Simulation summary

[HSE06] hexagonal PbH6C2P2O6 (P63): computed minimum vertical gap between the valence and conduction bands = 4.46 eV
[B3LYP] tetragonal Lu2Ge2O7: computed minimum vertical gap between the valence and conduction bands = 5.78 eV, calculated density = 7.07 g/cm³, energy above the convex hull of competing phases = 13 meV/atom
[HSE06] Mg3ZnO4 (Cmmm): computed minimum vertical gap between the valence and conduction bands = 5.34 eV, calculated density = 4.47 g/cm³, energy above the convex hull of competing phases = 31 meV/atom
[HSE06] SnH6C2P2O6 (P63): computed minimum vertical gap between the valence and conduction bands = 6.66 eV
[r2SCAN] tetragonal KAgBeSiS4 (I-4): computed minimum vertical gap between the valence and conduction bands = 3.47 eV
[HSEsol] orthorhombic BaLuHO2 (Imma): computed minimum vertical gap between the valence and conduction bands = 4.64 eV, calculated density = 7.55 g/cm³, energy above the convex hull of competing phases = 59 meV/atom
[r²SCAN+rVV10] tetragonal Cs2Cd3S4 (P42/mcm): computed minimum vertical gap between the valence and conduction bands = 2.16 eV
[r2SCAN] TlBO2 (P41): computed minimum vertical gap between the valence and conduction bands = 3.18 eV
[HSE06] tetragonal SrWO4: computed minimum vertical gap between the valence and conduction bands = 6.07 eV
[HSE06] cubic Mg3FeO4 (Pm-3m): computed minimum vertical gap between the valence and conduction bands = 3.27 eV, calculated density = 4.20 g/cm³, energy above the convex hull of competing phases = 12 meV/atom
[HSE06] Cs2NiO4 (Pnma): computed minimum vertical gap between the valence and conduction bands = 2.60 eV
[HSE06] monoclinic ScNbO4 (P2/c): computed minimum vertical gap between the valence and conduction bands = 4.90 eV [measured: band gap 4.8 eV (monoclinic wolframite-type, powder, UV-vis diffuse reflectance)]
[HSE06] rhombohedral Y6IrO12 (R-3): computed minimum vertical gap between the valence and conduction bands = 2.21 eV
[PBEsol] orthorhombic Cs2Pd3S4 (Fmmm): computed minimum vertical gap between the valence and conduction bands = 1.39 eV
[r2SCAN] rutile ZnF2 (P42/mnm): computed minimum vertical gap between the valence and conduction bands = 4.27 eV [measured: band gap 7.0 eV]
[HSE06] Tb2GaAlO6 (P21/c) (remark: 4f levels left out): computed minimum vertical gap between the valence and conduction bands = 6.86 eV
[HSE06] monoclinic (COS)(CO2)5 (Pc): computed minimum vertical gap between the valence and conduction bands = 6.16 eV
[HSE06] monoclinic K4O(SO4) (P21/m): computed minimum vertical gap between the valence and conduction bands = 3.10 eV
[HSE06] orthorhombic LaAgTa2O7 (Imma): computed minimum vertical gap between the valence and conduction bands = 3.25 eV
[HSE06] trigonal Mg2CdO3 (P-3m1): computed minimum vertical gap between the valence and conduction bands = 3.87 eV
[HSE06] tetragonal LiAgCdSiS4 (I-4): computed minimum vertical gap between the valence and conduction bands = 3.26 eV
[HSE06] TiTaO3N (P21/c): computed minimum vertical gap between the valence and conduction bands = 3.30 eV, calculated density = 7.87 g/cm³, energy above the convex hull of competing phases = 44 meV/atom
[HSE06] CaSn2Te3 (P-3m1): computed minimum vertical gap between the valence and conduction bands = 0.96 eV, computed SOC-corrected band gap = 0.76 eV
[HSE06] cubic AgAl5S8 (P4332): computed minimum vertical gap between the valence and conduction bands = 2.21 eV, computed SOC-corrected band gap = 2.20 eV, calculated density = 3.22 g/cm³, energy above the convex hull of competing phases = 78 meV/atom [measured: Ag0.5Al2.5S4 (alloy, spinel, Fd-3m): density 3.26 g/cm³ (X-ray density)]
[HSE06] olivine Mg2GeO4: computed minimum vertical gap between the valence and conduction bands = 5.48 eV [measured: Mg2GeO4 (spinel, Fd-3m): optical gap 5.1 eV (film, spectroscopic ellipsometry)]
[HSE06] tetragonal ZnIn2GeN4 (I-42m): computed minimum vertical gap between the valence and conduction bands = 1.54 eV, computed SOC-corrected band gap = 1.53 eV
[HSE06] BeWO4 (P3121): computed minimum vertical gap between the valence and conduction bands = 6.47 eV, computed SOC-corrected band gap = 6.42 eV
[r²SCAN+U+rVV10] triclinic Fe2Cr4O15 (P1): computed minimum vertical gap between the valence and conduction bands = 2.18 eV
[HSE06] tuite (Ca3(PO4)2): computed minimum vertical gap between the valence and conduction bands = 7.45 eV, calculated density = 3.45 g/cm³, energy above the convex hull of competing phases = 34 meV/atom [measured: density 3.447 g/cm³ (γ (tuite), polycrystal, natural mineral, X-ray density for ideal composition, synchrotron X-ray diffraction)]
[HSE06] Ga3RhO6 (R-3): computed minimum vertical gap between the valence and conduction bands = 3.75 eV
[HSE06] HP-Bi2O3 (P31c): computed minimum vertical gap between the valence and conduction bands = 2.63 eV [measured: Bi2O3 (β, tetragonal, P-421c): band gap 2.58 eV]
[HSE06] trigonal TeS (P3121): computed minimum vertical gap between the valence and conduction bands = 1.46 eV, computed SOC-corrected band gap = 1.19 eV